Benchmark for NH4ScAs2O7 (P21/c)

Volume
- expt.: 11.69 Å³/atom (293 K, diffraction)
- calculated, DFT-r2SCAN: 11.87 Å³/atom
- calculated, DFT-HSE06: 11.97 Å³/atom